Computed values

We ran TM on monoclinic Sc₄CuSeS₂ [P2/m] and found that its density of states within about 0.2 eV of the Fermi level is 0.597 states/eV per atom.
When tetragonal RhNi₃Cu₄ [I4/mmm] (under 5 GPa pressure) is calculated with MACE-MPA-0 (machine-learned potential), the volume is 11.6 Å³/atom.
When cubic Rb₃SF [Pm-3m] is calculated with LDA, the energy of formation is -1.97 eV/atom.
We ran PET-OMAD-S (machine-learned potential) on hexagonal La₃CuSnSe₇ [P6₃] and found that its volume is 25.9 Å³/atom.
We ran r²SCAN on La3Au3Bi4 [I-43d] and found that its lattice constant a is 10.39 Å, its density is 10.91 g/cm³ and its mean distance to the nearest neighbour is 2.999 Å.
When tetragonal RuNi₆Cu [P4/mmm] is calculated with LDA, the net moment is 0.04 μB/atom.
When tetragonal HfGeN₂O [I4mm] is calculated with r²SCAN, the mean electron mass is 0.20 m_e.
We ran GGA-PBEsol on ZrNbIr10 [C2/m] and found that its elastic Debye temperature is 429.4 K.
When tetragonal AgAl₃Bi₂Se₂ [P-4m2] is calculated with GGA-PBEsol, the volume is 27.9 Å³/atom.
When monoclinic GaAl₂P₃ [Cc] (-1% [100] uniaxial strain) is calculated with HSE, the lattice constant a is 6.630 Å, the lattice constant b is 11.64 Å, the lattice constant c is 6.691 Å, the density is 2.949 g/cm³, the mean distance to the nearest neighbour is 2.358 Å and the shortest distance from Al to its first shell of neighbours is 2.357 Å.
We ran TASK on trigonal W₂IrCo₂Si₄ [P3m1] and found that its theoretical band gap is 0.00 eV.
When VAg2 [Immm] is calculated with optB88-vdW (remark: not the ground state; doubtful: it includes the strain energy of another functional's geometry), the energy of formation is 0.41 eV/atom.
When Cd2SnS3 [C2/m] (C2/m order) is calculated with rev-vdW-DF2 (remark: doubtful: it includes the strain energy of another functional's geometry), the energy of formation is -0.61 eV/atom.
We ran CHGNet 0.3.0 (machine-learned potential) on tetragonal YGe₂TaO₈ [I-4m2] (+1.5% [001] uniaxial strain) and found that its volume is 12.4 Å³/atom.
We ran vdW-DF-cx on tetragonal LaYTi₂O₆ [P4/mmm] and found that its theoretical band gap is 0.00 eV.
We ran Stillinger-Weber (force field) on rhombohedral ordered CdSe₀.₈Te₀.₂ [R3m] (+0.5% biaxial strain parallel to (11-20)) and found that its volume is 29.0 Å³/atom.
We ran SevenNet-l3i5+D3(BJ) (machine-learned potential) on In3GaSe3S [R3m] (+1.2% shear strain between [11-20] and [0001]) and found that its energy relative to the unstrained cell is 0.090 meV/atom and its shear stress is 0.085 GPa.
We ran r²SCAN+D3(BJ) on triclinic C₁₀H₄Cl₅NO₂S [P-1] (-3% [001] uniaxial strain) and found that its energy relative to the unstrained cell is 0.413 meV/atom and its uniaxial stress, positive in tension is -0.296 GPa.
When Pb2TiO4 [I4/mmm] is calculated with MACE-MPA-0 (machine-learned potential), the volume is 14.5 Å³/atom.
When orthorhombic V₄W₄Sn [Imm2] (under 2 GPa pressure) is calculated with r²SCAN, the density of states within about 0.2 eV of the Fermi level is 0.923 states/eV per atom.
When triclinic ordered Mo₀.₂₅W₀.₇₅Rh₂ [P-1] is calculated with HSE, the density of states within about 0.4 eV of the Fermi level is 0.532 states/eV per atom.
We ran GGA-PBEsol on tetragonal MgVF₆ [P4/mmm] (P4/mmm atomic arrangement with 67% mixed pairs) and found that its volume is 14.1 Å³/atom.
We ran PET-OMat-S (machine-learned potential) on tetragonal VFe [P4/nmm] and found that its volume is 12.2 Å³/atom. Experiment gives VFe (Pm-3m) a volume of 12.32 Å³/atom (diffraction).
We ran r²SCAN on orthorhombic Nb₁₁Ru [Immm] (+1.5% [010] uniaxial strain) and found that its longest distance from Nb to its first shell of neighbours is 3.418 Å and its mean transverse strain is -0.442 %.
When Co2Ni2GeSi [P4mm] is calculated with WC, the net moment is 0.12 μB/atom.
We ran optB88-vdW on triclinic C₂F₆Hg₂O₆S₂ [P-1] (under 1.5 GPa pressure) (remark: doubtful) and found that its hole mass (harmonic mean over directions) is 4.704 m_e.
When Ta4Nb3W [P4/mmm] is calculated with vdW-DF (remark: doubtful: it includes the strain energy of another functional's geometry), the energy of formation is -0.01 eV/atom.
When trigonal Na₂BaMnP₂O₈ [P-3m1] is calculated with r²SCAN, the largest spin moment on one atom is 4.567 μB.
When tetragonal BaCo₆As₂ [P4/mmm] is calculated with LDA, the net moment is 0.66 μB/atom.
When rhombohedral Ba₂PtCu [R3m] (-2.25% biaxial strain parallel to (0001)) is calculated with optB88-vdW, the density of states within about 0.2 eV of the Fermi level is 0.931 states/eV per atom, the mean Fermi velocity is 3.015 10⁵ m/s, the energy relative to the unstrained cell is 8.376 meV/atom and the mean in-plane stress, positive in tension is -1.659 GPa.
We ran HSE06+D3 on Kr [P63/mmc] and found that its elastic constant C13 is 0.68 GPa, its elastic constant C33 is 3.13 GPa, its elastic constant C44 is 0.74 GPa and its Poisson's ratio (Hill average) is 0.261.
We ran WC on hexagonal In₃AuAl₃Ge₂ [P-62m] (+2.4% biaxial strain parallel to (10-10)) and found that its density of states within about 0.2 eV of the Fermi level is 0.406 states/eV per atom.